Simulation summary

| Compound | Symmetry | experiment | Functional | Remark | Result |
|---|---|---|---|---|---|
| MgZnSnO4 | P4122 | - | HSE06 | - | computed Eg^dir 4.17 eV; computed E_gap with SO coupling 3.99 eV |
| CaCrO4·H2O | Pbca, orthorhombic | - | HSE06 | - | computed Eg^dir 4.34 eV |
| YMoB4 | Pbam, orthorhombic | band gap 0.28 eV (resistivity vs temperature) | HSE06 | - | computed Eg^dir 0.63 eV; computed E_gap with SO coupling 0.51 eV; density 6.04 g/cm3; signed distance to the hull of all other phases (positive above) -52 meV per atom |
| Cs2NiSb2 | Cmcm, orthorhombic | - | r²SCAN | - | computed Eg^dir 0.69 eV |
| monazite-type PrVO4 | - | PrVO4 (I41/amd): band gap 3.06 eV (optical absorption) | HSE06 | 4f levels left out | computed Eg^dir 5.19 eV; computed E_gap with SO coupling 5.09 eV |
| rock-salt PbTe | Fm-3m | smallest direct gap 0.32 eV (rocksalt, 300 K), band gap 0.31 eV (cubic, 298 K) | HSE06 | - | computed Eg^dir 1.16 eV; computed E_gap with SO coupling 0.20 eV |
| Sr4Zr3O10 | Pbca, orthorhombic | - | HSE06 | - | computed Eg^dir 5.37 eV; computed E_gap with SO coupling 5.31 eV |
| InO(OH) | Pmn21, orthorhombic | optical gap 3.7 eV (at an unstated temperature, by diffuse reflectance, on a powder), density 6.25 g/cm³ (X-ray density) | HSE06 | - | computed Eg^dir 3.56 eV; computed E_gap with SO coupling 3.56 eV; density 6.12 g/cm3; signed distance to the hull of all other phases (positive above) 6 meV per atom |